Simulation summary

At the PET-MAD-S 1.6+D3(BJ) (machine-learned potential) level, BiSb$_{3}$Se$_{3}$Te$_{3}$ (space group R3m) shows a volume per atom of 30 Å3/atom. As measured, NbSrO3 (Pnma) at ambient pressure has a volume of 13.07 Å³/atom (diffraction). According to PET-OMat-S (machine-learned potential), NbSrO$_{3}$ (space group Pm-3m) (at a pressure of 10 GPa) has a volume per atom of 13 Å3/atom. According to MACE-MPA-0 (machine-learned potential), PZT 50/50 (Pb$_{2}$ZrTiO$_{6}$) (space group P4/mmm) (at a pressure of 7.5 GPa) has a volume per atom of 13 Å3/atom. At the DFT (PBE) level, ZnPtCa$_{2}$ (space group Amm2) (under uniaxial strain of -1.6% in the [010] direction) shows a volume per atom of 25 Å3/atom. Experimentally, unstrained NiSi2 (Fm-3m) has a volume of 13.17 Å³/atom (diffraction). At the MACE-MPA-0 (machine-learned potential) level, nickel disilicide (NiSi$_{2}$) (space group Fm-3m) ((001) biaxial strain, ε = -0.75%) shows a volume per atom of 13 Å3/atom. According to SevenNet-l3i5 (machine-learned potential), HfGeSi$_{4}$N$_{8}$ (space group Pm) ((001) biaxial strain, ε = +1.2%) has a volume per atom of 12 Å3/atom. Measurements on CuBr (F-43m) find a volume of 23.03 Å³/atom (diffraction). At the DFT (PBEsol) level, γ-cuprous bromide (space group F-43m) shows a volume per atom of 22 Å3/atom. At the PET-OMAD-S (machine-learned potential) level, SnSi4C5 (space group I-4m2) (-3% biaxial strain in the (100) plane) shows a volume per atom of 11 Å3/atom. At the MACE-MPA-0 (machine-learned potential) level, Mn$_{2}$ScLuO$_{6}$ (space group P-3m1) shows a volume per atom of 12 Å3/atom. According to DFT (PBEsol), MnFeNi6 (space group P4/mmm) has a volume per atom of 11 Å3/atom. At the SevenNet-l3i5 (machine-learned potential) level, Si$_{5}$C$_{3}$Ge$_{2}$ (space group I-4m2) (remark: doubtful: it relaxed to a cell whose proportions differ from the given one's by over 8%) shows a volume per atom of 14 Å3/atom. At the GFN1-xTB (tight binding) level, Al$_{2}$InP$_{3}$ (space group P3m1) shows a volume per atom of 23 Å3/atom. According to DFT (PBEsol), Nb$_{3}$HfC$_{4}$ (space group Pmmn) has a volume per atom of 11 Å3/atom. When NiZn (Pm-3m) is measured, the volume is 12.30 Å³/atom (diffraction). At the DFT (r2SCAN) level, beta-NiZn (space group Pm-3m) shows a volume per atom of 12 Å3/atom. Experimentally, Ni (Fm-3m) has a volume of 10.94 Å³/atom (diffraction). At the r2SCAN+rVV10 level, nickel (Ni) shows a volume per atom of 10 Å3/atom. Experimentally, CoLa2O4 (Cmce) has a volume of 13.50 Å³/atom (diffraction). According to SevenNet-l3i5 (machine-learned potential), CoLa$_{2}$O$_{4}$ (space group I4/mmm) has a volume per atom of 14 Å3/atom.